Calculated properties

## CuLi2As [P6_3/mmc, no. 194]
DFT (r2SCAN) results
volume: 14.8 Å³/atom

## Fe2SbSe4Br [I4/m, no. 87]
r2SCAN+rVV10 results
volume: 25.2 Å³/atom

## AlRh3Fe8 [P4mm, no. 99]
DFT (r2SCAN) results
volume: 12.6 Å³/atom

## BiNi2Lu [Fm-3m, no. 225]
DFT (r2SCAN) results
volume: 17.0 Å³/atom

## MnSmO3 [R-3, no. 148]
r2SCAN+U results
volume: 11.6 Å³/atom
measured: MnSmO3 (Pnma): volume 11.73 Å³/atom (diffraction)

## CrMnNaO4 [P2_1/m, no. 11]
r2SCAN+rVV10 results
volume: 11.3 Å³/atom

## IrNiHf [Pnma, no. 62]
DFT (r2SCAN) results
volume: 15.1 Å³/atom

## TiLiNaO3 [C2/c, no. 15]
DFT (r2SCAN) results
volume: 11.3 Å³/atom

## AuLu17Sr6O32 [Pm, no. 6]
hybrid DFT (HSE06) results
volume: 13.8 Å³/atom

## Rb3GdF6 [P21/c]
r2SCAN+rVV10 results
volume: 20.7 Å³/atom

## Tl2PbSnF6 [P1]
r2SCAN+rVV10 results
volume: 18.6 Å³/atom

## ScHCl2 [P63/mmc]
r2SCAN+rVV10 results
volume: 16.7 Å³/atom